| crystal | space group | case | method | remark | result | experiment |
|---|---|---|---|---|---|---|
| monoclinic FeAuSb4 | P2/m | (001) biaxial strain, ε = -3% | WC | - | electronic density of states near the Fermi level (within about 0.2 eV) 0.461 states/eV per atom; E_strained − E_unstrained 24.92 meV per atom; average in-plane stress (σxx + σyy)/2 (tensile > 0) -6.167 GPa | - |
| tetragonal Sr4Hg5La | P4/mmm | - | r²SCAN+rVV10 | - | electronic density of states near the Fermi level (within about 0.2 eV) 0.660 states/eV per atom | - |
| monoclinic Hf2CrSi2 | C2/m | - | SOGGA | - | electronic density of states near the Fermi level (within about 0.2 eV) 0.637 states/eV per atom; spin polarization near the Fermi level 17.05 %; maximum site-projected spin moment 0.771 μ_B | - |
| inverse Heusler Fe2CoGe | - | - | DFT (PBEsol) | - | electronic density of states near the Fermi level (within about 0.2 eV) 0.522 states/eV per atom; Fermi velocity averaged over the Fermi surface 3.573 10⁵ m/s; spin polarization near the Fermi level 19.00 %; maximum site-projected spin moment 2.672 μ_B | - |
| Ru | - | [1-100]–[0001] shear strain: +2.25% | SCAN | - | electronic density of states near the Fermi level (within about 0.2 eV) 0.762 states/eV per atom; Fermi velocity averaged over the Fermi surface 6.768 10⁵ m/s | - |
| tetragonal Ag4Ge | P4/nbm | - | HSE06 hybrid DFT | doubtful | electronic density of states near the Fermi level (within about 0.2 eV) 0.286 states/eV per atom | - |
| CsPtF6 | R-3m | -2% uniaxial strain along [1-100] | r2SCAN meta-GGA | doubtful: the cells may differ in a second way, such as a distortion that only some of them made, so their differences needn't come from the stated change | electronic density of states near the Fermi level (within about 0.2 eV) 1.622 states/eV per atom; E_strained − E_unstrained 0.827 meV per atom; tension-positive uniaxial stress -0.460 GPa | - |
| trigonal Sn2ZrSeTe5 | P3m1 | - | r²SCAN+D3(BJ) | - | electronic density of states near the Fermi level (within about 0.2 eV) 0.215 states/eV per atom | - |
| Rh2Ni3 | I4/mmm | - | MN15-L | - | electronic density of states near the Fermi level (within about 0.2 eV) 1.030 states/eV per atom; spin polarization near the Fermi level -68.40 %; maximum site-projected spin moment 1.041 μ_B | - |
| ZrNi4Sb | F-43m | -1.2% biaxial strain in the (001) plane | r2SCAN meta-GGA | - | electronic density of states near the Fermi level (within about 0.2 eV) 0.319 states/eV per atom; spin polarization near the Fermi level -70.18 %; maximum site-projected spin moment 0.316 μ_B | - |
| CoBiO | R-3m | - | DFT (PBEsol) | - | electronic density of states near the Fermi level (within about 0.2 eV) 0.673 states/eV per atom; maximum site-projected spin moment 2.078 μ_B | - |
| tetragonal Cu3AsSe4 | I-42m | (110) biaxial strain, ε = +1.5% | DFT (PBEsol) | - | electronic density of states near the Fermi level (within about 0.2 eV) 0.365 states/eV per atom; E_strained − E_unstrained 2.688 meV per atom; average in-plane stress (σxx + σyy)/2 (tensile > 0) 1.549 GPa | - |
| rhombohedral Fe3Sn2 | R-3m | at 6 GPa | r2SCAN meta-GGA | - | electronic density of states near the Fermi level (within about 0.2 eV) 0.443 states/eV per atom; spin polarization near the Fermi level -11.99 %; maximum site-projected spin moment 2.383 μ_B | Fe3Sn2 (R-3m) at ambient pressure: ordered moment 2.1 μB (single crystal, for Fe, 5 K, saturation magnetization per Fe) |
| PtIn4 | Im-3m | - | PBEsol+SOC | doubtful | electronic density of states near the Fermi level (within about 0.2 eV) 0.570 states/eV per atom | - |
| trigonal Ti6Y2N | P-3m1 | at 4.5 GPa | r²SCAN+SOC | - | electronic density of states near the Fermi level (within about 0.2 eV) 0.937 states/eV per atom | - |
| tetragonal Mn3CoPtNi | P4mm | - | DFT (PBEsol) | doubtful | electronic density of states near the Fermi level (within about 0.2 eV) 0.679 states/eV per atom | - |
| tetragonal Ti5Ir | P4/mmm | - | vdW-DF3-opt2 | - | electronic density of states near the Fermi level (within about 0.2 eV) 1.267 states/eV per atom | - |
| orthorhombic VRuCrPt | Pmmm | - | WC | - | electronic density of states near the Fermi level (within about 0.2 eV) 0.984 states/eV per atom; Fermi velocity averaged over the Fermi surface 4.007 10⁵ m/s | - |
| tetragonal W2CoPt4Cu | P4/mmm | - | r2SCAN meta-GGA | - | electronic density of states near the Fermi level (within about 0.2 eV) 0.921 states/eV per atom; spin polarization near the Fermi level 13.82 %; maximum site-projected spin moment 1.927 μ_B | - |
| rhombohedral Co2NiPt2 | R3m | - | MN15-L | - | electronic density of states near the Fermi level (within about 0.2 eV) 0.804 states/eV per atom; spin polarization near the Fermi level -67.62 %; maximum site-projected spin moment 2.427 μ_B | - |
| tetragonal TiNbN2 | P4/mmm | (001) biaxial strain, ε = -1.6% | DFT-LDA | - | electronic density of states near the Fermi level (within about 0.2 eV) 0.460 states/eV per atom; Fermi velocity averaged over the Fermi surface 7.733 10⁵ m/s; average in-plane stress (σxx + σyy)/2 (tensile > 0) -14.03 GPa | - |
| tetragonal LaCu6As2 | P4/mmm | - | AM05 | - | electronic density of states near the Fermi level (within about 0.2 eV) 0.375 states/eV per atom | - |
| tetragonal La3Fe2O3P2 | I4/mmm | [100]–[001] shear strain: +1.5% | DFT (PBEsol) | - | electronic density of states near the Fermi level (within about 0.2 eV) 0.380 states/eV per atom; E_strained − E_unstrained 0.628 meV per atom; shear stress component 0.926 GPa | - |
| monoclinic In2AlP3 | C2/m | (001) biaxial strain, ε = +2.25% | DFT (PBEsol) | - | electronic density of states near the Fermi level (within about 0.2 eV) 0.316 states/eV per atom; E_strained − E_unstrained 6.634 meV per atom; average in-plane stress (σxx + σyy)/2 (tensile > 0) 2.435 GPa | - |
| SmIn2O4Cl | P4/mmm | - | DFT (PBEsol) | - | electronic density of states near the Fermi level (within about 0.2 eV) 0.593 states/eV per atom; spin polarization near the Fermi level 88.75 %; maximum site-projected spin moment 4.838 μ_B | - |
| tetragonal LaIrPdSb2 | P4/nmm | - | DFT (PBEsol) | - | electronic density of states near the Fermi level (within about 0.2 eV) 0.406 states/eV per atom | - |
| hexagonal WNiP | P-62m | uniaxial strain ∥ [0001]: -3.6% | AM05 | - | electronic density of states near the Fermi level (within about 0.2 eV) 0.693 states/eV per atom | - |
| Ge | P6/mmm | - | HSE03 | - | electronic density of states near the Fermi level (within about 0.2 eV) 0.379 states/eV per atom; Fermi velocity averaged over the Fermi surface 16.16 10⁵ m/s | - |
| Sc4Ag2HgAl | R-3m | - | WC | - | electronic density of states near the Fermi level (within about 0.2 eV) 0.899 states/eV per atom | - |
| tetragonal Pt8Al | I4/mmm | uniaxial strain ∥ [001]: -1% | SCAN | - | electronic density of states near the Fermi level (within about 0.2 eV) 0.839 states/eV per atom | - |
| tetragonal Pt3Ni5 | I-4m2 | - | DFT (PBEsol) | - | electronic density of states near the Fermi level (within about 0.2 eV) 1.610 states/eV per atom; spin polarization near the Fermi level -52.53 %; Voigt–Reuss–Hill shear modulus 96.89 GPa; VRH Young's modulus 256.2 GPa; elastic tensor component C11 315.7 GPa; elastic tensor component C12 207.8 GPa | - |
| hexagonal Co2Au2InSb | P-6m2 | - | DFT (PBEsol) | - | electronic density of states near the Fermi level (within about 0.2 eV) 0.822 states/eV per atom; spin polarization near the Fermi level -38.62 %; maximum site-projected spin moment 0.511 μ_B | - |